How well do first-principles methods describe PdBi (Cmc21)?

### Band gap
| source | value | notes |
|---|---|---|
| LAK | 0.00 eV | calculated |
| GGA-PBE | 0.00 eV | calculated |
| WC | 0.00 eV | calculated |
| GGA-PBEsol | 0.00 eV | calculated |
| RPBE | 0.00 eV | calculated |
| PW91 | 0.00 eV | calculated |
| optB88-vdW | 0.00 eV | calculated |
| revPBE | 0.00 eV | calculated |
| r²SCAN | 0.00 eV | calculated |
| SCAN | 0.00 eV | calculated |
| lab | 0 eV | orthorhombic, a metal, no gap |

### Volume
| source | value | notes |
|---|---|---|
| PET-MAD-S 1.6 (machine-learned potential) | 21.5 Å³/atom | calculated |
| SevenNet-l3i5 (machine-learned potential) | 22 Å³/atom | calculated |
| SevenNet-0 (machine-learned potential) | 22.02 Å³/atom | calculated |
| GGA-PBEsol | 20.88 Å³/atom | calculated |
| MACE-MPA-0 (machine-learned potential) | 21.91 Å³/atom | calculated |
| r²SCAN | 21.45 Å³/atom | calculated |
| GGA-PBE | 21.98 Å³/atom | calculated |
| PET-OMAD-S (machine-learned potential) | 20.85 Å³/atom | calculated |
| lab | 20.90 Å³/atom | diffraction |